DFT results

Crystal	Space group	Case	Theory	Mean atomic volume [Å3/atom]	experiment
silicon-III	-	-	revPBE	18.9	volume = 18.26 Å³/atom (diffraction)
ZrGeSi4N8	#216	-	GFN1-xTB (tight binding)	9.8	-
AlNbO4 (aluminum niobate)	#115	-	PBE	10.1	-
ordered Mg0.25Zn0.75O	#156	(0001)-plane biaxial strain: +1.2%	PET-OMAD-S (machine-learned potential)	12.0	-
Sc2PbSnO6	#31	-	PBE	12.9	-
Nb5As6	#193	-	PET-OMat-S (machine-learned potential)	19.1	-
InGa3N4	P3m1	-	PBEsol	12.4	-
AlB3Sb4	#44	-	PBE+D3(BJ)	22.8	-
rock salt gallium arsenide	-	-	GFN1-xTB (tight binding)	19.6	GaAs (F-43m): volume = 22.59 Å³/atom (diffraction)
YBCO (YBa2Cu3O7)	-	+1% uniaxial strain along [100]	PBEsol	13.0	unstrained YBa2Cu3O7 (Pmmm): volume = 13.33 Å³/atom (diffraction)
InPt2	Fd-3m	-	PBE	18.5	-
ordered In0.5Ga0.5P0.5Sb0.5	#25	-	PBEsol	26.8	-
MoSSe	#156	-	PBE+D3(BJ)	18.5	-
hexagonal diamond tin	#194	-	GFN1-xTB (tight binding)	34.5	Sn (I41/amd): volume = 27.06 Å³/atom (298 K, diffraction)
B2PSb	#160	-	PET-OMat-S (machine-learned potential)	15.0	-
MoReS2Te2	#44	-	r2SCAN	22.2	-
ordered Mg0.25Cd0.25Zn0.5S	#156	+0.75% uniaxial strain parallel to [11-20]	PBE+D3(BJ)+U	21.1	-
La2AlAs3	P-6m2	-	PBEsol	25.4	-
TaSnS2Se2	#156	-	PBE+D3(BJ)	21.4	-
Cd3SeTe2	#156	at 4.5 gigapascals	PET-MAD-S 1.6 (machine-learned potential)	30.2	-
Sn4C3Ge	#38	-	PBEsol	18.8	-
IrCoNi2Al4	Pmmm	-	PBEsol	12.1	-
YMnSi	#129	-	MACE-MPA-0 (machine-learned potential)	18.7	-
MgSnO3 (magnesium metastannate)	#155	-	PBE	12.0	-
La2NiTi3O10	I-4m2	-	PBEsol	11.6	-
ordered Ba0.5Sr0.5ZrO3	#65	-	rigid-ion Morse (force field)	14.6	-
MoReS4	P-3m1	at 0.5 GPa	PBE+D3(BJ)	16.8	-
Sc2AlN3	#71	-	PW91	10.6	-
rhombohedral bismuth	#166	-	PBE	36.8	volume = 35.39 Å³/atom (diffraction)
cubic zinc sulphide	-	-	PBE	20.3	volume = 19.84 Å³/atom (diffraction)
NaBiTeSe	#156	P3m1 site ordering, fraction of unlike pairs = 50%	MACE-MPA-0 (machine-learned potential)	38.3	-
ordered In0.5Al0.5P0.5As0.5	#156	(0001)-plane biaxial strain: -0.8%	revPBE+D3(BJ)	23.4	-